{"formula": "CrWP₈", "sg": "C2, monoclinic", "xc": "LAK", "remark": "doubtful: it includes the strain energy of another functional's geometry", "formation enthalpy [eV per atom]": -0.14}
{"formula": "Ba3Sr3Pb2SiGe3", "sg": "C2", "xc": "DFT-PBEsol", "V/N [A^3/atom]": 32.4}
{"formula": "V₂WO₈", "sg": "Cmm2, orthorhombic", "case": "+1% biaxial strain in (001), no Poisson relaxation", "xc": "DFT-PBEsol", "electron band mass [m0]": 0.79}
{"formula": "SnF₄", "sg": "C2/c, monoclinic", "case": "under 1 GPa pressure", "xc": "HSE06+D3", "remark": "without LO-TO splitting", "highest phonon wavenumber at q = 0 (without LO–TO splitting) [cm-1]": 558}
{"formula": "SnHg₂ZnTe₄", "sg": "R3m, rhombohedral", "xc": "DFT-PBEsol", "density [g/cm^3]": 6.487, "average distance from each atom to its closest neighbor [Å]": 2.781, "lattice constant a [Å]": 4.516, "cell length c [Å]": 47.63, "average of the 4 shortest interatomic distances from the Sn site [Å]": 3.093}
{"formula": "RuAg3Co2", "sg": "P3m1", "xc": "mTASK", "density of states within about 0.2 eV of the Fermi energy [states/eV per atom]": 0.547, "spin polarisation near the Fermi level [%]": -49.04, "maximum local spin moment [μ_B]": 2.182}
{"formula": "tetragonal MoGe₂", "expt.": "MoGe2 (Pnma): volume 15.65 Å³/atom (diffraction)", "xc": "hybrid DFT (HSE06)", "V/N [A^3/atom]": 14.8}
{"formula": "LaMnSbO₆", "sg": "P312, trigonal", "case": "under 6 GPa pressure", "xc": "HISS", "calculated Eg [eV]": 5.02}